Simulation summary

r²SCAN run on orthorhombic Hf2VN3 (Immm), opposite spins on successive (001) layers finished: calculated bandgap = 0.00 eV
r²SCAN run on monoclinic WTi3O8 (C2/m), (001) biaxial strain, ε∥ = +2%, ε⊥ = 0 finished: calculated bandgap = 0.00 eV
GFN1-xTB (tight binding) run on monoclinic ordered Ge0.4Si0.6 (C2/m), +1.2% isotropic strain within the (001) plane finished: calculated bandgap = 0.35 eV
HSE06@PBE run on tetragonal K2CaH2Cl2 (P4/mmm) finished: calculated bandgap = 4.80 eV
LDA run on cubic NaCd13 (Fm-3c) finished: calculated bandgap = 0.00 eV
HSE03 run on 4H-silicon carbide finished: calculated bandgap = 2.96 eV [measured: band gap 3.2 eV (4H, 300 K)]
HSE06@PBE run on orthorhombic Ga2AlN3 (Immm), uniaxial strain ε = +0.5% along [001] finished: calculated bandgap = 2.50 eV [measured: Ga2AlN3 (alloy, P63mc): band gap 4.09 eV (film, photoluminescence peak)]
LAK run on trigonal PtPd2 (P-3m1), same cell size and shape as PtNi2 finished: calculated bandgap = 0.00 eV